DFT results

CsBr3 (R-3m)
functional: PBEsol
formation energy: -1.1 eV per atom
observed: CsBr3 (Pnma): formation enthalpy -432.6 kJ/mol (298.15 K, National Bureau of Standards evaluation of measurements)

Ta6AlGa (Amm2)
functional: PBEsol
remark: doubtful: two programs disagree under PBEsol
imaginary refractive index (589 nm): 3.485
imaginary refractive index (193 nm): 2.463

Na2PbF2I4 (I4/mmm)
functional: SCAN+rVV10
remark: doubtful: it includes the strain energy of another functional's geometry
formation energy: -1.3 eV per atom

CaZr4N5 (I4/m)
functional: HSE06
mean atomic volume: 12 A^3/atom

TlNO2 (P3_121)
functional: LDA
calculated VBM–CBM gap: 1.5 eV

C3H6N8 (P-1), at 1 GPa
functional: HSE06+D3(BJ)
calculated minimum direct energy gap: 5.310 eV

Ti5Ni6Al (Immm)
functional: r2SCAN+rVV10
D(E) averaged from about 0.4 eV below to about 0.4 eV above E_F: 1.022 states/eV per atom

BaPbScTiO6 (F-43m)
functional: r2SCAN
calculated VBM–CBM gap: 0.0 eV